First-principles data

GaAl3O6 (R3), neutral Al vacancy (site 2 of 3), 40-atom cell, from the pure elements
functional: MACE-MPA-0 (machine-learned potential)
defect formation energy: 11.81 eV

WSiC2 (R3m, #160), P_C (3-fold site), 12.5% P
functional: DFT (PBE)
density of states within about 0.4 eV of the Fermi level: 0.447 states/eV per atom

Hf3Nb2Ga3 (P6_3/mcm, #193), neutral Nb_Ga, 32-atom cell
functional: DFT (LDA)
density of states within about 0.4 eV of the Fermi level: 0.574 states/eV per atom

MgSnN2 (P-6m2), (11-20) surface, 7.5 Å film
functional: WC
ionization potential: 4.52 eV

PdNi (10-10) (R-3m, #166), 4.6 Å film
functional: MEAM (force field)
surface energy: 1.53 J/m²

SnGe2O6 (C2, #5), neutral Ge_i, 36-atom cell
functional: HSE06@PBE
calculated widest gap near the Fermi level: 2.883 eV
calculated gap between filled and empty levels: 2.883 eV

GaAl5P3As3 (P3m1, #156), S_P (site 1 of 3), 1 in 9
functional: PBEsol+D3(BJ)
calculated widest gap near the Fermi level: 0.841 eV
calculated gap between filled and empty levels: 0.000 eV

CaMg2Sb2, (0001) film, about 8 Å thick, with Pb for the outermost Mg
functional: DFT (PBE)
electron affinity: 3.17 eV

GaBP2 (P-4m2, #115), Si_Ga, 10% Si
functional: DFT (r2SCAN)
lattice constant a: 3.479 Å
lattice constant c: 5.130 Å
mean distance from the doped site to its 4 nearest neighbours: 2.237 Å
change in volume per atom: -0.776 %

SrGaGeH (P3m1)
functional: PW91
volume: 19.8 Å³ per atom

SbSBr (Pnma)
functional: PBE+D3(BJ)
lattice constant a: 8.181 Å
lattice constant b: 3.930 Å
lattice constant c: 9.724 Å
measured: a = 8.178, b = 3.934, c = 9.7 Å (diffraction, on the paper's own axes)

Sn2SSe3 (P2_1/m, #11)
functional: LAK
hole mass (harmonic mean over directions): 0.472 m_e

GeSi4 (R3m, #160), neutral Vac_Si (site 3 of 8), 30-atom cell, Ge-rich
functional: WC
remark: doubtful: it includes the strain energy of another functional's geometry
defect formation energy: 2.60 eV

MgZnO2 (10-10) (R-3m, #166), 3.5 Å film
functional: DFT (LDA)
ionization potential: 5.97 eV

Al2PAs (11-20) (R3m, #160), 5.9 Å film
functional: DFT (LDA)
remark: doubtful: it includes the strain energy of another functional's geometry
surface energy: 1.09 J/m²

Mg2CdPr (Fm-3m)
functional: DFT (PBE)
bulk modulus: 37 GPa

Mg8O7N (P4/mmm, #123), far pair
functional: DFT (PBE)
net spin moment of the cell: 2 μB
largest spin moment on one atom: 0.801 μB

GaAlAsSb (R3m, #160)
functional: DFT (PBEsol)
remark: doubtful
elastic constant C44: 29.20 GPa
Poisson's ratio (Hill average): 0.279
Vickers hardness (empirical estimate): 4.554 GPa
longitudinal speed of sound in a polycrystal: 4.584 km/s
transverse speed of sound in a polycrystal: 2.537 km/s
elastic Debye temperature: 284.1 K

Pb4Se3S (Pm-3m, #221)
functional: DFT (PBE)
remark: doubtful: the cell and its end members may not have kept one structure
energy of mixing from PbS and PbSe in the Fm-3m structure: 9.261 meV/atom

CsKSBr3I3 (R3m, #160)
functional: SevenNet-l3i5+D3(BJ) (machine-learned potential)
shear modulus (Hill average): 2.57 GPa
Young's modulus (Hill average): 7.22 GPa
elastic constant C11: 18.68 GPa
elastic constant C12: 11.84 GPa
elastic constant C13: 8.47 GPa
elastic constant C33: 18.94 GPa

VCoSi (F-43m, #216), neutral Co_V, 24-atom cell, from the pure elements
functional: WC
remark: doubtful: it includes the strain energy of another functional's geometry
defect formation energy: 2.46 eV

In3Ga4AlP8 (Pm, #6), neutral Vac_In (site 1 of 3), 32-atom cell, from the pure elements
functional: DFT (r2SCAN)
defect formation energy: 4.40 eV

HfTi3Si8 (C222, #21), neutral Hf_Ti (site 1 of 2), 24-atom cell, from the pure elements
functional: DFT (PBE)
remark: doubtful: it includes the strain energy of another functional's geometry
defect formation energy: 0.64 eV

zinc-blende SiC (110), 9.2 Å film, hydrogen-capped
functional: DFT (r2SCAN)
electron affinity: 2.91 eV